Calculated properties

Cs2PbBr4 (C2/m); GGA-PBEsol; lowest optical phonon at the zone centre (negative if imaginary): 36.58 cm⁻¹; mean electronic relative permittivity: 3.751; long-wavelength refractive index (mean over directions): 1.937
Pb₄HgSSe₄ (R3m); HSE; volume: 36.3 Å³/atom
ZrTaSeTe₃ (P3m1), +1% (0001) biaxial strain; r2SCAN+D3(BJ); density of states within about 0.2 eV of the Fermi level: 0.475 states/eV per atom; energy relative to the unstrained cell: 1.909 meV/atom; mean in-plane stress, positive in tension: 1.046 GPa
ZrTi₂N₃ (zirconium titanium nitride) (P4/nmm); PET-OMat-S (machine-learned potential); formation energy: -1.74 eV/atom
ordered Zr₁.₅Ti₀.₅BiP (P3m1); GGA-PBEsol (remark: without LO-TO splitting); highest zone-center phonon frequency: 393 cm-1
PbO (lead oxide) (Imm2); TASK; calculated band gap: 2.44 eV; vs expt.: PbO (phase not stated): band gap 1.9 eV (298 K)
Ba₂TaNO₃ (Cmcm); r²SCAN; calculated smallest direct gap: 1.391 eV
intermetallic Nb₆WPt (I4/mmm); RPA@r2SCAN; formation energy: -0.17 eV/atom
Pb₂ZnSeTe₂ (I4̄m2); r²SCAN; lowest optical phonon at the zone centre (negative if imaginary): -33.93 cm⁻¹
Nb3Ta4Mo (P4/mmm); GGA-PBEsol (remark: without LO-TO splitting); highest zone-center phonon frequency: 221 cm-1
ordered AgHg₂BSe₁.₅S₂.₅ (P1); PBEsol+D3(BJ) (remark: doubtful: it includes the strain energy of another functional's geometry); formation energy: -0.24 eV/atom
intermetallic Mg₃Ir₂Ag (P4/mmm); HSE; volume: 15.7 Å³/atom
Ti₃InN (titanium indium nitride) (Pmmm); WC; density of states within about 0.2 eV of the Fermi level: 0.750 states/eV per atom
RaPdBr₆ (radium palladium bromide) (R3̄m), in the RaPdCl₆ lattice; HLE17; calculated band gap: 0.00 eV
WC-type MoP; r2SCAN+SOC; volume: 14.4 Å³/atom; vs expt.: volume 14.35 Å³/atom (diffraction)
AuGaSe₂ (gold gallium selenide) (P4₂/m); r2SCAN+D3(BJ)+SOC; formation energy: -0.37 eV/atom